Calculated properties

monoclinic Ir5RhCo8 [C2] by HSE → magnetic moment 1.32 μB/atom
tetragonal MnPd4 [I4/m] by vdW-DF-C09 (remark: not the ground state) → magnetic moment 0.95 μB/atom
rhombohedral Co3Cu5 [R-3m], (11-20) surface, 3.7 Å thin film by r²SCAN → magnetic moment 0.72 μB/atom
Cs2NaTiCl6 [Fm-3m] by GGA-PBEsol → magnetic moment 0.10 μB/atom
monoclinic MnNi4Ge [C2/m], (100) surface, 7.5 Å thin film by GGA-PBEsol → magnetic moment 0.65 μB/atom
tetragonal CaFeNiAs2 [I-4m2] by OFR2 (remark: not the ground state) → magnetic moment 0.42 μB/atom [observed: CaFeNiAs2 (alloy, I4/mmm): saturation moment per atom 0.04 μB (1.8 K, SQUID magnetization isotherm)]
rhombohedral SrCoNi2 [R-3m], (11-20) surface, 6.0 Å thin film by GGA-PBEsol → magnetic moment 0.62 μB/atom
tetragonal Ni2MnGa [I4/mmm], (100) surface, 5.6 Å thin film by DFT-LDA → magnetic moment 1.04 μB/atom
MgVN2 [R-3m], (10-10) surface, 4.2 Å film by r2SCAN+D3(BJ)-ATM → magnetic moment 0.05 μB/atom
tetragonal WCo2Pt [I-4m2], (100) surface, 9.1 Å thin film by r²SCAN → magnetic moment 0.73 μB/atom
Y6MnSn2, thin (10-10)-oriented layer, film thickness ~14 Å, plane indexed on the ordered lattice, Pb replacing the outermost Sn atoms by GGA-PBEsol → magnetic moment 0.00 μB/atom
rhombohedral Cu2MoCl6 [R-3], two-dimensional structure, 1L by HSE06+D3(BJ) → magnetic moment 0.22 μB/atom
orthorhombic Co3Si [Cmcm], (010) surface, 7.3 Å thin film by BEEF-vdW → magnetic moment 0.86 μB/atom
monoclinic FeIr4Rh3 [C2/m], (010) surface, 4.0 Å thin film by r²SCAN (remark: doubtful) → magnetic moment 0.25 μB/atom
tetragonal SrCo2Ga2 [I4/mmm], (100) surface, 8.3 Å thin film by HSE (remark: doubtful: the run may have ended in a false, metastable or unconverged electronic or spin state) → magnetic moment 0.60 μB/atom
orthorhombic MnNiCo6B4 [Amm2] by mBEEF → magnetic moment 0.90 μB/atom
monoclinic Ca2FeN2 [C2/m] by GGA-PBEsol (remark: not the ground state) → magnetic moment 0.39 μB/atom
BaEu3Ti4O10 [I4/mmm] by GGA-PBEsol → magnetic moment 1.13 μB/atom
FrCrSe2 [R3m], (11-20) surface, 7.7 Å film by r²SCAN → magnetic moment 0.75 μB/atom
monoclinic FePtNi [C2] by vdW-DF-cx → magnetic moment 1.27 μB/atom
FeCo6Ni2, thin (001)-oriented layer, film thickness ~10 Å, plane indexed on the ordered lattice, Pt replacing the outermost Co atoms by HSE → magnetic moment 1.52 μB/atom
rhombohedral ZnReF6 [R-3], (11-20) surface, 12.9 Å thin film by GAM → magnetic moment 0.38 μB/atom
monoclinic HfTiVS4Te2 [Cm] by rev-vdW-DF2 → magnetic moment 0.21 μB/atom
L12 MnPt3 by r²SCAN → magnetic moment 1.15 μB/atom [observed: saturation moment per atom 1.01 μB]